Q: What does r2SCAN meta-GGA give for a-HfO2 with a La overlayer (remark: a learned potential made the glass)?
A: The work function Φ of the detached electrode is 2.75 eV.

Q: What does r2SCAN+rVV10 with HSE06 band edges give for the fcc Au (111)/tetragonal K2PtCl4 (001) contact (remark: this method failed a lab check: a barrier's change between two metals on one substrate)?
A: The electron injection barrier is 2.57 eV and the hole injection barrier is 0.502 eV.

Task: estimate the r2SCAN+rVV10 result for monoclinic MnPS3 (001)/hexagonal Si3N4 (10-10).
Answer: work of separation (WoS) 0.543 J/m^2, minimum atom–atom distance between film and substrate 2.41 Å and interface dipole barrier -1.31 eV

Q: What does r2SCAN+rVV10 with HSE06 band edges give for P-4m2 Ga2AsP(100) [zincblende (110)] on Cmcm BaCu4S3(011)?
A: The valence band offset of the film with respect to the substrate is 0.271 eV and the conduction band offset of the film with respect to the substrate is 1.16 eV.

Task: estimate the r2SCAN+rVV10 result for I4/mmm Ba3In2O6(001) on Fd-3m Ge(100).
Answer: minimum atom–atom distance between film and substrate 2.00 Å and interface dipole barrier -2.88 eV

Q: What does r2SCAN+rVV10 with HSE06 band edges give for tetragonal Cu2HgGeS4 (001) deposited on spinel Co3O4 (100)?
A: The valence band offset of the film with respect to the substrate is 1.31 eV and the conduction band offset of the film with respect to the substrate is -0.806 eV.

Task: estimate the r2SCAN+rVV10 result for cubic Ca3SnO (100)/cubic CaO (100).
Answer: work of separation (WoS) 0.969 J/m^2, minimum atom–atom distance between film and substrate 2.29 Å and interface dipole barrier 0.838 eV

Q: What does r2SCAN+rVV10 give for Pnma Co2Si(001) on Immm Rb2PtS2(001) (remark: this method failed a lab check: work of separation)?
A: The work of separation (WoS) is 0.591 J/m^2.

Q: What does r2SCAN+rVV10 give for bcc K (100)/Ruddlesden-Popper Ba2ZrS4 (001) (remark: this method failed a lab check: work of separation)?
A: The work of separation (WoS) is 0.446 J/m^2.

Task: estimate the r2SCAN meta-GGA result for the (1 0 0) surface plane of UNiAs2 (P4/nmm).
Answer: WF 4.02 eV

Q: What does r2SCAN+rVV10 give for trigonal HfS2 (0001)/cubic KBr (100)?
A: The work of separation (WoS) is 0.216 J/m^2, the minimum atom–atom distance between film and substrate is 3.59 Å and the interface dipole barrier is 0.130 eV.

Q: What does r2SCAN+rVV10 give for orthorhombic Sr2Si (100)/zircon-type NbBO4 (110)?
A: The work of separation (WoS) is 1.07 J/m^2 and the minimum atom–atom distance between film and substrate is 2.40 Å.

Task: estimate the r2SCAN+rVV10 with HSE06 band edges result for hexagonal InN (10-10) deposited on rock-salt KH (100), lattice match 2.
Answer: valence band offset of the film with respect to the substrate 1.87 eV and conduction band offset of the film with respect to the substrate -1.95 eV

Task: estimate the r2SCAN+rVV10 result for tetragonal Ba2TiSi2O8 (100)/anti-PbCl2-type Cs2S (001).
Answer: work of separation (WoS) 0.802 J/m^2, minimum atom–atom distance between film and substrate 2.98 Å and interface dipole barrier 0.348 eV

Q: What does r2SCAN+rVV10 give for a two-layer As2PO5(OH) slab (remark: this method failed a lab check: normal stiffness)?
A: The out-of-plane interlayer force constant per unit area is 44.9 GPa/nm.

Q: What does r2SCAN+rVV10 give for orthorhombic PdSe2 (001)/cubic CuBr (110)?
A: The work of separation (WoS) is 0.297 J/m^2, the minimum atom–atom distance between film and substrate is 2.36 Å and the interface dipole barrier is -0.312 eV.

Q: What does r2SCAN meta-GGA give for alpha-WB (I41/amd)?
A: The bulk modulus B_0 is 362 GPa.
As measured, WB (I41/amd) has a bulk modulus of 381 GPa (powder, radial X-ray diffraction in a diamond anvil cell to 36 GPa).

Task: estimate the r2SCAN+rVV10 result for ordered In0.25Al0.75P (P-43m).
Answer: calculated band-gap energy 2.00 eV

Task: estimate the r2SCAN+rVV10 with HSE06 band edges result for monoclinic HfSe3 (10-1) deposited on cubic InP (110).
Answer: valence band offset of the film with respect to the substrate 1.42 eV and conduction band offset of the film with respect to the substrate 0.868 eV

Task: estimate the r2SCAN+rVV10 result for orthorhombic ZrPtGe (001)/α-W (111).
Answer: work of separation (WoS) 4.42 J/m^2, minimum atom–atom distance between film and substrate 2.51 Å and ΔΦ (film relative to the substrate) 0.470 eV

Task: estimate the r2SCAN+rVV10 result for orthorhombic Sc2Te3 (001)/orthorhombic Sr2SnS4 (100), lattice match 2.
Answer: work of separation (WoS) 0.693 J/m^2, minimum atom–atom distance between film and substrate 2.45 Å and interface dipole barrier 1.18 eV

Q: What does HSE06 + spin-orbit coupling give for the InP/InP0.625As0.375 interface grown on InP(110)?
A: The conduction band offset of the second layer with respect to the first layer is -0.134 eV, the valence band offset of the first layer with respect to the second layer is -0.273 eV, the calculated E_g(first layer) is 1.38 eV and the calculated E_g(second layer) is 0.977 eV.

Q: What does r2SCAN+rVV10 give for 1L-GaSe/1L-WTeS?
A: The binding energy per unit area is 14.9 meV/Å², the separation between the two sheets is 3.46 Å and the interfacial dipole step ΔV is -0.0572 eV.

Q: What does r2SCAN+rVV10 with HSE06 band edges give for the cubic CoSi2 (110)/monoclinic ScAl3N4 (010) [wurtzite (11-20)] contact, lattice match 2 (remark: this method failed a lab check: a barrier's change between two metals on one substrate)?
A: The electron injection barrier is 2.23 eV and the hole injection barrier is 2.81 eV.